Computed values

Task: estimate the vdW-DF-cx result for Zn2Cd3Te5 (Cm) (+1.6% biaxial strain in (100), no Poisson relaxation).
Answer: calculated minimum direct band gap 0.726 eV
Measurements on Zn0.40Cd0.60Te (alloy, F-43m) find a band gap of 1.84 eV (film, 4.5 K, exciton photoluminescence plus binding energy).